{"compound": "HfO₂", "system": "diffusion of interstitial H, polar orthorhombic, q = -1", "method": "RPA+ on HSE06's orbitals", "remark": "this method missed its lab check", "migration energy Em parallel to [1 0 0] [eV]": 0.78}
{"compound": "Y₃BiSe₆", "space_group": "P2₁/m, monoclinic", "system": "Se vacancy defect (v_Se), 2e Wyckoff site, (x, y, z) = (0.38, 0.25, 0.53)", "method": "DD-RSH-CAM", "remark": "further charges may be stable", "(2+/0) level relative to the valence band maximum [eV]": 1.24, "(2+/0) level's depth below the conduction band minimum [eV]": 1.03}
{"compound": "C5H4AgN2O6Re", "space_group": "P21/c", "method": "r²SCAN+rVV10", "mean atomic volume [A^3/atom]": 12.2, "experiment": "volume 12.73 Å³/atom (223 K, diffraction)"}
{"compound": "BaIr2Si9", "space_group": "C2/c", "system": "(010) surface, ending in half a plane of Si over Ba, from the bulk band edges", "method": "HSE06", "electron affinity [eV]": 4.13}